{"compound": "rocksalt TiC", "space_group": "Fm3̄m, #225", "method": "LDA", "volume [Å³/atom]": 10, "experimental value": "volume = 10.13 Å³/atom (diffraction)"}
{"compound": "Pd₃Cu₃Sn₂", "space_group": "R3̄m, #166", "method": "PBE", "volume [Å³/atom]": 16}
{"compound": "AsSbSTe₂", "space_group": "R3m, #160", "method": "LDA", "volume [Å³/atom]": 26}
{"compound": "SnPtS₃Se", "space_group": "P3m1, #156", "method": "r2SCAN+rVV10", "volume [Å³/atom]": 22}
{"compound": "Ga₃AlN₄", "space_group": "Cm, #8", "system": "+3% (100) biaxial strain", "method": "LDA", "volume [Å³/atom]": 11}
{"compound": "Pb₄SnS₅", "space_group": "I4/mmm, #139", "method": "PET-OMAD-S (machine-learned potential)", "volume [Å³/atom]": 25}
{"compound": "PdNi₂", "space_group": "Immm, #71", "system": "-2% (010) biaxial strain", "method": "PBEsol", "volume [Å³/atom]": 12}
{"compound": "Pd", "system": "+0.5% axial strain in the [111] direction", "method": "GFN1-xTB (tight binding)", "volume [Å³/atom]": 16, "experimental value": "unstrained Pd (Fm-3m): volume = 14.71 Å³/atom (diffraction)"}
{"compound": "Co₂PtNi₂", "space_group": "R3m, #160", "system": "+1.2% (0001) biaxial strain", "method": "EAM (force field)", "volume [Å³/atom]": 12}
{"compound": "SrLaFeO₄", "space_group": "Cmcm, #63", "method": "PBE+U", "volume [Å³/atom]": 14}
{"compound": "HfTi₆N₇", "space_group": "I4/mmm, #139", "method": "PET-OMat-S (machine-learned potential)", "volume [Å³/atom]": 10}
{"compound": "trigonal Se", "space_group": "P3₂21, #154", "method": "r²SCAN", "remark": "doubtful: it relaxed to a cell whose proportions differ from the given one's by over 8%", "volume [Å³/atom]": 29, "experimental value": "volume = 26.10 Å³/atom (diffraction)"}